Computed values

Within OFR2, Ga_Si (next to 8 Mo and 2 Si) in pentamolybdenum trisilicide in C2/c, No. 15 (1 in 12) is found to have a DOS near EF (about ±0.4 eV) of 0.639 states/eV per atom.
Within SOGGA11, Al_Ge in Ni7Ge in Fm-3m, No. 225 (1 in 4) is found to have a DOS near EF (about ±0.4 eV) of 1.491 states/eV per atom, a spin polarisation near the Fermi level of -39.39 %, a total spin magnetic moment of the cell of 11.38 μB and a max. atomic spin moment ms of 0.602 μB.
Sb_As (site 2 of 2) in Sc5As4Se in C2/m, No. 12 (1 in 12) was studied in DFT-r2SCAN, where its DOS near EF (about ±0.4 eV) equals 0.231 states/eV per atom.
VPrO3 in Pm-3m, No. 221 was studied in DFT-PBEsol, where its DOS near EF (about ±0.4 eV) equals 1.524 states/eV per atom, its spin polarisation near the Fermi level equals 68.91 % and its max. atomic spin moment ms equals 2.113 μB. As measured, VPrO3 (P21/c) has an ordered moment of 1.62 μB (single crystal, for Pr, 10 K, single-crystal neutron diffraction).
AuPd5As in P4/mmm, No. 123 was studied in DFT-PBEsol, where its DOS near EF (about ±0.4 eV) equals 0.544 states/eV per atom.
Co4WTa in P6_3mc, No. 186 was studied in DFT-HSE06, where its DOS near EF (about ±0.4 eV) equals 0.755 states/eV per atom.
Within DFT-r2SCAN, Ir4V3Nb in I4/mmm, No. 139 is found to have a DOS near EF (about ±0.4 eV) of 0.991 states/eV per atom.
Within HSE12s, Sn_Ni (4-fold site) in Ni5CuSe8 in F-43m, No. 216 (5% Sn) is found to have a DOS near EF (about ±0.4 eV) of 0.465 states/eV per atom.
Neutral V_In (3-fold site) in In3Ir in Cmcm, No. 63 (24-atom cell) was studied in optB88-vdW, where its DOS near EF (about ±0.4 eV) equals 0.428 states/eV per atom.
Co3Nb4 in P6/mmm, No. 191 was studied in DFT-r2SCAN, where its DOS near EF (about ±0.4 eV) equals 1.010 states/eV per atom, its Hill-averaged shear modulus GH equals 114.2 GPa, its Hill Young's modulus EH equals 292.1 GPa, its elastic tensor component C11 equals 405.1 GPa, its elastic tensor component C12 equals 128.0 GPa and its elastic tensor component C13 equals 122.3 GPa.
Within DFT-r2SCAN, SnMoTi in I4/mmm, No. 139 is found to have a DOS near EF (about ±0.4 eV) of 0.753 states/eV per atom.
Within DFT-HSE06, I_Te (site 4 of 4) in Mo2WNbTe8 in P-6m2, No. 187 (1 in 32) (remark: doubtful: the cells may differ in a second way, such as a distortion that only some of them made, so their differences needn't come from the stated change) is found to have a DOS near EF (about ±0.4 eV) of 0.235 states/eV per atom.
Y_La in Al6IrLa in P4/mmm, No. 123 (1 in 4) was studied in DFT-PBEsol, where its DOS near EF (about ±0.4 eV) equals 0.325 states/eV per atom.
WTi3Ge4Si4 in P2, No. 3 was studied in DFT (LDA), where its DOS near EF (about ±0.4 eV) equals 0.390 states/eV per atom.
A neutral Sc-on-Al antisite (next to 6 Al and 8 Sc) in Sc4IrAl3 in Pmmm (32-atom cell) was studied in DFT-r2SCAN, where its DOS near EF (about ±0.4 eV) equals 0.538 states/eV per atom.
Within DFT-HSE06, La_Ba in Al4Ga3Ba in P4/mmm, No. 123 (1 in 4) is found to have a DOS near EF (about ±0.4 eV) of 0.237 states/eV per atom.
Within HISS, Cu3Au-type Pt3Ti is found to have a DOS near EF (about ±0.4 eV) of 0.292 states/eV per atom.
Within DFT-PBEsol, In4Ir2Y3 in P-6, No. 174 is found to have a DOS near EF (about ±0.4 eV) of 0.566 states/eV per atom, a Hill-averaged shear modulus GH of 39.66 GPa, a Hill Young's modulus EH of 104.6 GPa, an elastic tensor component C11 of 148.7 GPa, an elastic tensor component C12 of 58.37 GPa and an elastic tensor component C13 of 85.90 GPa.
O_N (next to 4 Nb and 2 Zr) in NbZrCN in Pmm2, No. 25 (1 in 8) was studied in DFT-r2SCAN, where its DOS near EF (about ±0.4 eV) equals 0.277 states/eV per atom.
Within DFT (LDA), ZrY2N3 in I4/mmm, No. 139 is found to have a DOS near EF (about ±0.4 eV) of 0.188 states/eV per atom.
Within r2SCAN+D3(BJ), Ba2Ga3Al4Si in P-4m2 (remark: doubtful) is found to have a DOS near EF (about ±0.4 eV) of 0.197 states/eV per atom.
Se_P (site 2 of 2) in ordered Na0.5Li0.5FeP in P4mm, No. 99 (1 in 8) was studied in MS-B86bl (remark: doubtful: the cell isn't fully relaxed), where its DOS near EF (about ±0.4 eV) equals 0.448 states/eV per atom.
Within DFT-PBEsol, P substituting for S in Cu2ZnAsS4 in I-42m (1 in 16) is found to have a DOS near EF (about ±0.4 eV) of 0.298 states/eV per atom.
Ni_Pt in PtIr3 in C2/m, No. 12 (1 in 9) was studied in DFT-PBEsol, where its DOS near EF (about ±0.4 eV) equals 1.091 states/eV per atom.